## monoclinic CoGe, (100) face, 17.0 Å film
DFT-PBEsol results
electron work function: 4.57 eV

## epsilon-Ag3Sn, (100) face, 11.9 Å film
DFT (r2SCAN) results
D(E) averaged from about 0.2 eV below to about 0.2 eV above EF: 0.276 states/eV per atom

## ordered Sc0.75Al0.25N (R-3m), titanium-on-scandium substitution (site 1 of 2), 1 in 12
r2SCAN+SOC results
remark: doubtful: it includes the strain energy of another functional's geometry
energy of substitution: 0.46 eV

## Ga5AlSb4As2 (C2)
MACE-MPA-0+D3(BJ) (machine-learned potential) results
polycrystalline shear modulus in the Voigt-Reuss-Hill approximation: 27.94 GPa
Hill-averaged Young's modulus: 72.13 GPa
Γ-point frequency of the computational cell's topmost phonon branch: 327.0 cm-1
ΔE_mix vs. C222 Ga5AlSb6 and C222 Ga5AlAs6: 14.89 meV atom⁻¹
ν_VRH: 0.291
theoretical Vickers hardness (Hv, empirical model): 4.219 GPa

## Au (Im-3m), (111) face, 9.4 Å film
DFT-PBE results
D(E) averaged from about 0.2 eV below to about 0.2 eV above EF: 0.342 states/eV per atom

## Ca3S2Se (P-6m2), (11-20) face, 8.0 Å film
DFT (r2SCAN) results
electron affinity χ: 2.11 eV

## CdBiO2Cl, neutral cadmium-site vacancy in a sheet, 20-atom cell
SCAN results
IP: 7.02 eV

## zinc-blende Si0.5Ge0.5, (110) face, 9.8 Å film, hydrogen-capped
DFT-PBE results
IP: 4.47 eV

## Si5C3 (P3m1)
MACE-MPA-0 (machine-learned potential) results
mixing enthalpy (reference states: C and Si, both in space group P63/mmc): 55.82 meV atom⁻¹

## GeSiO4 (Cmmm), (010) surface, 15.3 Å film
PBEsol+D3(BJ) results
IP: 7.70 eV

## low quartz (SiO2), (0001) face, 9.2 Å film
DFT-PBE results
IP: 8.36 eV
observed: SiO2 (amorphous): ionisation energy = 9.4 eV

## Si2GeN4 (P21/m), (010) face, 5.9 Å film
HSE06@PBE results
theoretical minimum direct energy gap: 2.985 eV

## InAlNSb (R3m)
DFT-PBEsol results
D(E) averaged from about 0.4 eV below to about 0.4 eV above EF: 0.237 states/eV per atom

## ordered Mg0.25Zn0.75O (R-3m), (11-20) face, 6.1 Å film
DFT-PBE results
theoretical band-gap energy: 0.50 eV
observed: Mg0.25Zn0.75O (alloy, wurtzite, P63mc): band gap = 3.8 eV (film, 300 K, optical absorption)

## molybdomenite (PbSeO3)
DFT-PBE results
volume per atom: 16.9 Å3/atom
observed: volume = 15.93 Å³/atom (diffraction)

## GeSi4C (P3m1)
DFT (r2SCAN) results
length of lattice vector a: 3.656 Å
lattice parameter c: 9.016 Å

## Fe2CoO3 (I4/mmm), (001) face, 12.6 Å film
DFT-PBEsol results
largest on-site spin moment: 3.639 μB

## Ge3Si2C (Cm), (010) surface, 7.2 Å film
DFT (r2SCAN) results
theoretical minimum direct energy gap: 0.498 eV

## LuS, (001) film, about 11 Å thick
DFT (LDA) results
D(E) averaged from about 0.2 eV below to about 0.2 eV above EF: 0.497 states/eV per atom

## RuNiAl2, thin (110)-oriented layer, about 10 Å thick, with Co for the outermost Al
DFT-PBE results
electron work function: 4.94 eV

## CaPb3I8 (P-3m1)
PBEsol+D3(BJ) results
elastic constant C44: 16.09 GPa
Γ-point frequency of the computational cell's topmost phonon branch: 200.1 cm-1
ΔE_mix vs. P-3m1 PbI2 and P-3m1 CaI2: 0.157 meV atom⁻¹
ν_VRH: 0.312

## Sc2InY2N5 (Immm), (010) face, 4.7 Å film
DFT-PBEsol results
γ_surf: 1.04 J m-2

## Lu4IrCuZn2 (R-3m)
r2SCAN+D3(BJ) results
remark: doubtful: it includes the strain energy of another functional's geometry
E_f: -0.55 eV/atom

## ordered Ge0.1Si0.9 (I-4m2)
GFN1-xTB (tight binding) results
bulk elastic modulus: 83 GPa